Simulation summary

PBEsol run on ordered Ta0.5Nb0.5N in No. 174, -3% biaxial strain parallel to (0001) finished: length of lattice vector a = 5.028 Å, c lattice constant = 5.881 Å, volumetric mass density = 11.68 g/cc, ⟨dNN⟩ = 2.040 Å, minimum distance from N to its nearest neighbors = 1.995 Å, longest N–X distance (X = first-shell neighbor) = 2.133 Å
PBE run on ordered Zr0.25Ti0.75O2 in No. 115, ε_[001] = +3%, uniaxial finished: length of lattice vector a = 3.824 Å, c lattice constant = 10.28 Å, volumetric mass density = 4.007 g/cc, ⟨dNN⟩ = 1.977 Å, minimum distance from Zr to its nearest neighbors = 2.023 Å, longest Zr–X distance (X = first-shell neighbor) = 2.243 Å
PBE run on lanthanum gallium bromide (La3GaBr3) in No. 221 finished: length of lattice vector a = 6.145 Å, volumetric mass density = 5.197 g/cc, ⟨dNN⟩ = 3.072 Å [observed: a = 6.075 Å (diffraction)]
PBEsol run on PbSnHfTiO6 in No. 216 finished: length of lattice vector a = 8.006 Å, volumetric mass density = 8.391 g/cc, ⟨dNN⟩ = 2.136 Å
r2SCAN run on ordered CdS0.5Te0.5 in No. 8, +2% biaxial strain parallel to (010) finished: length of lattice vector a = 29.39 Å, b lattice parameter = 4.322 Å, c lattice constant = 7.756 Å, volumetric mass density = 5.204 g/cc, ⟨dNN⟩ = 2.641 Å, minimum distance from Cd to its nearest neighbors = 2.555 Å
PBEsol run on indium aluminum nitride (InAl2N3) in No. 156, -4.5% biaxial strain parallel to (0001) finished: length of lattice vector a = 3.084 Å, c lattice constant = 8.187 Å, volumetric mass density = 5.192 g/cc, ⟨dNN⟩ = 1.899 Å, minimum distance from In to its nearest neighbors = 2.056 Å, longest In–X distance (X = first-shell neighbor) = 2.147 Å
PBE run on InN in F-43m finished: length of lattice vector a = 5.052 Å, volumetric mass density = 6.637 g/cc, ⟨dNN⟩ = 2.188 Å [observed: a = 4.98 Å (cubic, 300 K), density 6.97 g/cm³ (cubic, X-ray)]
PBEsol run on FeGeSi in No. 46, ↑↓↑↓ spin stacking of (001) planes finished: length of lattice vector a = 4.793 Å, b lattice parameter = 5.685 Å, c lattice constant = 5.677 Å, volumetric mass density = 6.723 g/cc, ⟨dNN⟩ = 2.427 Å
r2SCAN run on strontium hafnium titanium oxide (Sr3HfTiO7) in No. 107, -1.2% biaxial strain parallel to (001) finished: length of lattice vector a = 3.970 Å, c lattice constant = 20.73 Å, volumetric mass density = 6.113 g/cc, ⟨dNN⟩ = 2.129 Å, minimum distance from Sr to its nearest neighbors = 2.453 Å, longest Sr–X distance (X = first-shell neighbor) = 2.888 Å
rev-vdW-DF2 run on chromium bromide (CrBr2) in No. 136 finished: length of lattice vector a = 6.354 Å, c lattice constant = 3.803 Å, volumetric mass density = 4.582 g/cc, ⟨dNN⟩ = 2.576 Å [observed: CrBr2 (monoclinic, C2/m): density 4.236 g/cm³ (298 K)]
PBE run on tantalum tungsten molybdenum phosphide (TaWMoP3) in No. 8, -1% biaxial strain parallel to (100) finished: length of lattice vector a = 8.655 Å, b lattice parameter = 3.235 Å, c lattice constant = 6.468 Å, volumetric mass density = 10.34 g/cc, ⟨dNN⟩ = 2.457 Å, minimum distance from P to its nearest neighbors = 2.442 Å
PBEsol run on L12 Fe3Pt in No. 221 finished: length of lattice vector a = 3.675 Å, volumetric mass density = 12.13 g/cc, ⟨dNN⟩ = 2.599 Å [observed: a = 3.87 Å (diffraction)]
r2SCAN run on TaNbCo3Cu3 in P-6m2, -1.2% biaxial strain in the (11-20) plane finished: length of lattice vector a = 5.178 Å, c lattice constant = 4.151 Å, volumetric mass density = 10.91 g/cc, ⟨dNN⟩ = 2.507 Å, minimum distance from Co to its nearest neighbors = 2.508 Å, longest Co–X distance (X = first-shell neighbor) = 2.728 Å
PBE run on WMoO6 in P4/mmm finished: length of lattice vector a = 5.412 Å, c lattice constant = 3.827 Å, volumetric mass density = 5.568 g/cc, ⟨dNN⟩ = 1.911 Å
r2SCAN run on barium tin titanium oxide (Ba2SnTiO6) in No. 123, pressure: 4 GPa finished: length of lattice vector a = 4.043 Å, c lattice constant = 8.055 Å, volumetric mass density = 6.774 g/cc, ⟨dNN⟩ = 2.157 Å, minimum distance from Sn to its nearest neighbors = 2.022 Å, longest Sn–X distance (X = first-shell neighbor) = 2.084 Å
PBEsol run on manganese nickel silver phosphide (Mn3Ni2AgP3) in No. 38, -1.6% biaxial strain parallel to (001) finished: length of lattice vector a = 3.371 Å, b lattice parameter = 9.850 Å, c lattice constant = 6.433 Å, volumetric mass density = 7.509 g/cc, ⟨dNN⟩ = 2.245 Å, minimum distance from Ag to its nearest neighbors = 2.385 Å